First-principles data

- cubic potassium fluoride (KF) in Fm$\bar{3}$m, No. 225: PBE+D3 highest phonon at Γ with LO-TO splitting 315 cm⁻¹, LO phonon at Γ 315 cm⁻¹ [measured: zone-centre LO phonon 330 cm⁻¹]
- crednerite CuMnO$_2$: HSE06+D3 spin moment of Mn 3.30 μB [measured: ordered moment 3.03 μB (for Mn, 4 K, neutron powder diffraction)]
- zinc-blende cuprous bromide: rVV10 elastic constant C33 53.5 GPa, elastic constant C44 14.7 GPa, elastic constant C66 14.7 GPa [measured: C44 14.7 GPa]
- orthorhombic LuCoC$_2$ in Amm2, No. 38: RPBE lattice constant a 3.493 Å, lattice constant b 4.501 Å, lattice constant c 5.983 Å [measured: a = 3.421, b = 4.488, c = 5.989 Å (295 K, powder X-ray diffraction, on the paper's own axes)]
- orthorhombic Cs$_2$MgGe$_3$Se$_8$ in P2$_1$2$_1$2$_1$, No. 19: PBE formation energy -0.7 eV per atom
- hexagonal GdRu$_2$ in P6$_3$/mmc, No. 194: PET-OMATPES (a learned potential that was trained on r²SCAN), at its own relaxed structure and not DFT's volume 18 Å³ per atom
- tetragonal Ti$_2$Ag in I4/mmm, No. 139: BEEF-vdW lattice constant a 2.930 Å, lattice constant c 12.276 Å [measured: a = 2.96, c = 11.85 Å (MoSi2 type (C11b), converted to the accepted unit cell)]
- monoclinic CDP (CsH$_2$PO$_4$) in P2$_1$/m, No. 11: PBE+D3 formation energy -1.9 eV per atom [measured: formation enthalpy -374 kcal/mol (298 K)]
- double perovskite strontium yttrium tantalate: r²SCANh formation energy -3.5 eV per atom
- cubic double perovskite barium magnesium tungstate: r²SCAN+rVV10 (remark: without LO-TO splitting) highest zone-center phonon frequency 819 cm⁻¹ [measured: highest zone-centre phonon 813 cm⁻¹ (powder, Raman)]
- tetragonal Tl2212 (Tl$_2$Ba$_2$CaCu$_2$O$_8$) in I4/mmm, No. 139: SCAN formation energy -1.7 eV per atom
- Ti2GeC MAX phase in P63/mmc: optB86b-vdW formation energy -0.9 eV per atom
- CsCl-type cesium iodide in Pm$\bar{3}$m, No. 221: SCAN elastic constant C33 25.3 GPa, elastic constant C44 7.0 GPa, elastic constant C66 7.0 GPa [measured: C44 6.2 GPa (single crystal, 293 K, ultrasonic)]
- hexagonal Ce$_3$Ga$_3$Ge$_2$O$_{10}$S$_3$ in P$\bar{6}$2c, No. 190: PBE calculated band gap 0.1 eV
- triclinic copper(II) tungstate in P$\bar{1}$, No. 2, geometry: r2SCAN: TASK calculated least direct gap 1.26 eV
- B2 TiCo in Pm-3m: PBE spin moment of Ti 0.04 μB, spin moment of Co 0.98 μB
- orthorhombic Ba$_3$Dy$_2$P$_4$S$_{16}$ in Pbcn, No. 60: SCAN volume 25 Å³ per atom [measured: volume 24.72 Å³/atom (293 K, diffraction)]
- triclinic NaYbP$_2$S$_6$ in P$\bar{1}$, No. 2: BEEF-vdW spin moment of Yb 0.47 μB
- C15 MgCu$_2$: r²SCAN volume 14 Å³ per atom [measured: volume 14.42 Å³/atom (diffraction)]
- K4Nb2S11 in Pca21: PBEsol volume 26 Å³ per atom [measured: volume 25.87 Å³/atom (293 K, diffraction)]
- NaCl-type sodium hydride: HSE06 calculated band gap 4.8 eV
- 3R-copper indium oxide: rev-vdW-DF2 lattice constant a 3.329 Å, lattice constant c 17.442 Å [measured: a = 3.292, c = 17.388 Å (diffraction)]
- pyrite-type nickel disulfide: PBEsol spin moment of Ni 0.13 μB [measured: ordered moment 1.17 μB (for Ni, 4.2 K, neutron powder diffraction)]
- orthorhombic YNiGe$_3$ in Cmmm, No. 65: RPBE longitudinal speed of sound 4.99 km/s, transverse speed of sound 2.91 km/s, Debye temperature 359 K [measured: Debye temperature 236 K (from the heat capacity, on a single crystal)]